First-principles data

With PET-OMat-S (machine-learned potential), we obtain for Ga2BP3 [P3m1] (biaxially strained by -1.5% in the (0001) plane) a cell volume per atom of 17.3 Å³ per atom.
Calculations on SrZn2Pd3 [P6/mmm] with DFT (r2SCAN) yield a cell volume per atom of 18.2 Å³ per atom.
With WC, we obtain for TaSn2 [I4/mcm] a cell volume per atom of 22.2 Å³ per atom. As measured, TaSn2 (Fddd) has a volume of 22.04 Å³/atom (diffraction).
Calculations on Zr3S5Te [P3m1] with optB88-vdW yield a cell volume per atom of 23.9 Å³ per atom.
Calculations on Ag2CuTaTe4 [P-42m] (at a pressure of 1.5 GPa) with DFT (r2SCAN) yield a cell volume per atom of 29.2 Å³ per atom.
With DFT (r2SCAN), we obtain for TiPtAuCu [I-4m2] a cell volume per atom of 14.8 Å³ per atom.
Calculations on Ir6SnPb5 [R32] with DFT (PBEsol) yield a cell volume per atom of 20.5 Å³ per atom.
Calculations on YGeBi [Cmcm] with DFT (r2SCAN) yield a cell volume per atom of 25.7 Å³ per atom.
Calculations on ScSb2S4Br [C2/m] with SevenNet-l3i5 (machine-learned potential) yield a cell volume per atom of 25.5 Å³ per atom.
Calculations on copper molybdate-III [P-1] (biaxially strained by -4.5% in the (010) plane) with hybrid DFT (HSE06) (remark: not the ground state) yield a cell volume per atom of 10.9 Å³ per atom. In the lab, unstrained CuMoO4 (P-1) shows a volume of 11.13 Å³/atom (diffraction).
With DFT (r2SCAN), we obtain for Sn2Pb9Si [P3m1] a cell volume per atom of 38.9 Å³ per atom.
With DFT (PBEsol), we obtain for hexagonal Pd2Ge [P-62m] a cell volume per atom of 14.7 Å³ per atom.
Calculations on Ti2VC2Si [P-6m2] with DFT (PBEsol) yield a cell volume per atom of 11.2 Å³ per atom.
Calculations on GeSi7 [P-4m2] (biaxially strained by +4.5% in the (001) plane) with PET-OMat-S (machine-learned potential) yield a cell volume per atom of 21.8 Å³ per atom.
Calculations on Sc3Rb2CuO6 [C2/m] with SevenNet-l3i5 (machine-learned potential) yield a cell volume per atom of 14.8 Å³ per atom.
Calculations on Ga2AlSbAs2 [Cm] with DFT (r2SCAN) yield a cell volume per atom of 24.7 Å³ per atom.